Calculated properties

## Cu2SiS3 (space group Imm2)
WC results
calculated lowest direct band-gap energy E_dir: 0.263 eV
observed: Cu2SiS3 (Cc): band gap 2.56 eV (powder)

## InGa2Se2 (space group R3m)
DFT (PBEsol) results
lowest q = 0 optical phonon frequency ν_opt (minus sign if imaginary): 71.73 cm⁻¹

## Lu4O (space group Pm-3m)
DFT (PBEsol) results
remark: doubtful
N(E) within ~0.2 eV of E_F: 1.108 states/eV per atom

## PtPd6Cu (space group Fm-3m)
SevenNet-l3i5 (machine-learned potential) results
polycrystalline longitudinal sound velocity: 4.402 km/s
speed of sound (shear waves, polycrystal): 2.077 km/s
elastic-constant Debye temperature T_D: 281.6 K

## LaIrSn3 (space group I4mm)
vdW-DF-C09 results
calculated energy band gap: 0.00 eV

## Ta2NbV3Mn6 (space group Cmmm), (010) in-plane biaxial strain of +2%
DFT (PBEsol) results
remark: without LO-TO splitting
maximum zone-center phonon frequency (no LO-TO splitting): 331 cm⁻¹

## Sn3SSe5 (space group P3m1)
rVV10 results
remark: doubtful: the gap is so narrow that the bands may be inverted
orientationally averaged effective hole mass (harmonic average): 0.560 m_e

## TiSi3C4 (space group P3m1), pressurized to 5 GPa
r2SCAN meta-GGA results
lowest q = 0 optical phonon frequency ν_opt (minus sign if imaginary): 115.5 cm⁻¹
mean phonon thermal conductivity κ_ph at a temperature of 300 K: 147.2 W/(m·K)
basal-plane (⊥ c) lattice thermal conductivity at T = 300 K: 191.8 W/(m·K)
c-axis component of the lattice thermal conductivity tensor at 300 K: 58.20 W/(m·K)
κ_l,avg (300 K, no isotope scattering): 168.4 W/(m·K)

## LaSeS (space group Cm)
r2SCAN meta-GGA results
static dielectric constant: 15.3

## MgAl3 (space group I4/mmm), cell parameters taken from VAl3
PET-OMat-S (machine-learned potential) results
lowest q = 0 optical phonon frequency ν_opt (minus sign if imaginary): 226.0 cm⁻¹

## tristrontium diphosphide (space group P-3m1)
r2SCAN meta-GGA results
remark: doubtful: it relaxed to a cell whose proportions differ from the given one's by over 8%
heat of formation: -1.25 eV atom⁻¹
observed: Sr3P2 (phase not stated): formation enthalpy -152 kcal/mol (298 K)

## Ti4HfRu (space group P4/mmm)
r2SCAN+rVV10 results
heat of formation: -0.23 eV atom⁻¹